Computed values

HSE06 predicts that trigonal Mn2CaN2 (P-3m1) has a frequency of the strongest Raman line in HSE06 of 454 cm⁻¹, a scattering efficiency of the strongest Raman line above 50 cm⁻¹ in HSE06 of 567.0 10⁻⁹ per cm and steradian, a scattering efficiency of all the Raman lines above 50 cm⁻¹, longitudinal ones aside, in HSE06 of 864.5 10⁻⁹ per cm and steradian, a share of the strongest Raman line in the spectrum's area, in HSE06 of 66 % and a highest vibration at Γ, without the longitudinal shift, in HSE06 of 454 cm⁻¹.
HSE06 predicts that cubic MgGe2Br6 (Pa-3) has a frequency of the strongest Raman line in HSE06 of 232 cm⁻¹, a scattering efficiency of the strongest Raman line above 50 cm⁻¹ in HSE06 of 183.5 10⁻⁹ per cm and steradian, a scattering efficiency of all the Raman lines above 50 cm⁻¹, longitudinal ones aside, in HSE06 of 620.3 10⁻⁹ per cm and steradian, a share of the strongest Raman line in the spectrum's area, in HSE06 of 30 % and a highest vibration at Γ, without the longitudinal shift, in HSE06 of 249 cm⁻¹.
Measurements on VS2 (P-3m1) find a highest zone-centre phonon of 390 cm⁻¹ (powder, 5 K, far-infrared absorption in a CsI pellet). HSE06+D3 predicts that hexagonal VS2 (P63/mmc) has a frequency of the strongest Raman line in HSE06 of 383 cm⁻¹, a scattering efficiency of the strongest Raman line above 50 cm⁻¹ in HSE06 of 20396.0 10⁻⁹ per cm and steradian, a scattering efficiency of all the Raman lines above 50 cm⁻¹, longitudinal ones aside, in HSE06 of 24714.6 10⁻⁹ per cm and steradian, a share of the strongest Raman line in the spectrum's area, in HSE06 of 83 % and a highest vibration at Γ, without the longitudinal shift, in HSE06 of 489 cm⁻¹.